IrSi (space group Pnma), (201) surface, outer planes as cut: Si/Ir/IrSi/IrSi at depths of 0.0/0.4/0.6/1.6 Å, axes: 5.6 × 3.3 × 6.3 Å by r2SCAN+rVV10//rev-vdW-DF2 (remark: not checked against measurements) => E_vac − EF 4.86 eV; vs observed: IrSi (Pnma): work function 5.08 eV (photoemission in UHV)
one layer of pseudomorphic Co on Rh(111) by GGA-PBEsol (remark: the added element's arrangement is assumed) => E_vac − EF 4.93 eV
CuAl(110) surface (space group C2/m), outer planes as cut: Al/Cu/Al/Cu at depths of 0.0/0.5/0.8/1.0 Å, axes: 12.1 × 4.1 × 6.9 Å by r2SCAN+rVV10//rev-vdW-DF2 (remark: not checked against measurements) => E_vac − EF 4.58 eV
Rh2Si(110) surface (space group Pnma), outer planes as cut: Si/Si/Rh/Rh at depths of 0.0/0.2/0.4/0.8 Å, axes: 5.5 × 3.9 × 7.4 Å by r2SCAN+rVV10//rev-vdW-DF2 (remark: not checked against measurements) => E_vac − EF 4.73 eV
RuAl(211) surface (space group Pm-3m) by r2SCAN+rVV10//rev-vdW-DF2 (remark: not checked against measurements) => E_vac − EF 4.62 eV
W(110) surface (space group Im-3m), non-reconstructed by LDA on rescaled PBEsol geometries (remark: not checked against measurements) => E_vac − EF 5.06 eV; vs observed: work function 5.25 eV (bcc, (110) face, thermionic emission)
RhSi (space group Pnma), (111) surface, outer planes as cut: Rh/Si2/Rh/Si at depths of 0.0/0.1/0.3/0.4 Å, axes: 5.6 × 3.1 × 6.4 Å by optB88-vdW//rev-vdW-DF2 (remark: not checked against measurements) => E_vac − EF 5.00 eV
Al3Sc, (132) surface, L12 structure, unreconstructed, vicinal to (111), second lowest-energy edge termination in PBEsol at midway chemical potentials, whose least coordinated atom is Al with 6 neighbours, with 0.33 fewer Sc atoms per period than the crystal and its terraces would have by RPBE on rescaled PBEsol geometries (remark: not checked against measurements) => E_vac − EF 4.25 eV